First-principles data

Task: estimate the r2SCAN result for CaCoC [P4$_2$/mmc, tetragonal] (spin-restricted).
Answer: cell volume per atom 15.6 Å^3/atom

Q: What does r2SCAN give for Zr$_3$Ti$_2$Rh$_3$ [P6$_3$/mcm, hexagonal]?
A: The cell volume per atom is 17.8 Å^3/atom.

Task: estimate the r2SCAN result for NiWN$_2$ [P6$_3$/mmc, hexagonal].
Answer: cell volume per atom 9.5 Å^3/atom

Q: What does r2SCAN give for MnCo$_2$P [I-4, tetragonal]?
A: The cell volume per atom is 11.3 Å^3/atom.

Q: What does r2SCAN give for Mn$_3$As$_2$ [P-4m2, tetragonal]?
A: The cell volume per atom is 17.5 Å^3/atom.

Task: estimate the r2SCAN result for NbOsSi [Pnma, orthorhombic].
Answer: cell volume per atom 14.9 Å^3/atom

Task: estimate the HSEsol result for Sr$_2$PI [P6$_3$/mmc, hexagonal].
Answer: cell volume per atom 33.7 Å^3/atom

Q: What does HSE06 give for Na$_2$PtBi [F-43m, cubic]?
A: The cell volume per atom is 20.8 Å^3/atom.

Task: estimate the HSEsol result for GeCl$_4$ [P2$_1$/c, monoclinic].
Answer: cell volume per atom 35.3 Å^3/atom
When GeCl4 (P21/c) is measured, the volume is 29.76 Å³/atom (193 K, diffraction).

Task: estimate the r2SCAN result for Nb$_2$Co$_3$Ni [P6$_3$/mmc, hexagonal] (spin-restricted).
Answer: cell volume per atom 12.5 Å^3/atom

Task: estimate the r2SCAN result for ThPt$_6$B$_3$ [P-6m2, hexagonal].
Answer: cell volume per atom 16.0 Å^3/atom

Q: What does PBE+D3 give for HgGaCl$_4$ [P-1, triclinic]?
A: The cell volume per atom is 27.2 Å^3/atom.

Task: estimate the r2SCAN result for MnZrF6 [Imma].
Answer: cell volume per atom 21.8 Å^3/atom

Task: estimate the r2SCAN result for modderite (CoAs).
Answer: cell volume per atom 13.2 Å^3/atom
In the lab, it shows a volume of 13.52 Å³/atom (diffraction).

Q: What does r²SCAN+rVV10 give for TlCuFe₂O₄ [R3̄]?
A: The cell volume per atom is 16.1 Å^3/atom.

Q: What does r²SCAN+rVV10 give for RbCrTe [P4/nmm, tetragonal]?
A: The cell volume per atom is 31.0 Å^3/atom.

Q: What does r²SCAN+rVV10 give for PbTh$_2$O$_5$ [C2/m, monoclinic]?
A: The cell volume per atom is 16.2 Å^3/atom.

Task: estimate the r²SCAN+rVV10 result for LaBi$_2$ [Pnnm, orthorhombic].
Answer: cell volume per atom 32.0 Å^3/atom

Q: What does r2SCAN give for LiCoCrF$_6$ [P4$_2$nm, tetragonal]?
A: The cell volume per atom is 10.8 Å^3/atom.

Q: What does PBE give for Ta$_3$Fe$_2$Si$_3$C [P6$_3$/mcm, hexagonal] (spin-restricted)?
A: The cell volume per atom is 12.9 Å^3/atom.

Q: What does r2SCAN give for CaYAu$_2$Si$_2$ [P-6m2, hexagonal]?
A: The cell volume per atom is 21.1 Å^3/atom.

Task: estimate the r2SCAN result for V3MnB2 [Amm2] (no spin).
Answer: cell volume per atom 9.9 Å^3/atom

Task: estimate the r2SCAN result for NiAl(BO$_3$)(CO$_3$) [R-3, rhombohedral].
Answer: cell volume per atom 8.6 Å^3/atom

Task: estimate the r²SCAN+rVV10 result for Cs2CrSe2 [Ibam].
Answer: cell volume per atom 35.5 Å^3/atom

Task: estimate the PBE result for WRe$_3$B$_5$ [P6$_3$mc, hexagonal].
Answer: cell volume per atom 10.4 Å^3/atom

Q: What does r2SCAN give for CaPt$_2$Al [R-3m, rhombohedral]?
A: The cell volume per atom is 20.1 Å^3/atom.

Task: estimate the PBEsol result for ThRuP [P6$_3$/mmc, hexagonal].
Answer: cell volume per atom 19.1 Å^3/atom

Q: What does r2SCAN give for monoclinic AgO?
A: The cell volume per atom is 13.5 Å^3/atom.
Experimentally, AgO (P21/c) has a volume of 13.33 Å³/atom (diffraction).

Q: What does r2SCAN give for KNb(CN)$_3$ [P-3m1, trigonal]?
A: The cell volume per atom is 17.6 Å^3/atom.

Task: estimate the r2SCAN result for Cs$_2$LiMnH$_6$ [P-3m1, trigonal].
Answer: cell volume per atom 16.4 Å^3/atom

Q: What does HSEsol give for RbSnI$_3$ [Pm-3m, cubic]?
A: The cell volume per atom is 46.5 Å^3/atom.
As measured, RbSnI3 (Pnma) has a volume of 41.84 Å³/atom (diffraction).

Q: What does r2SCAN give for Ni$_6$H [R-3, rhombohedral]?
A: The cell volume per atom is 9.3 Å^3/atom.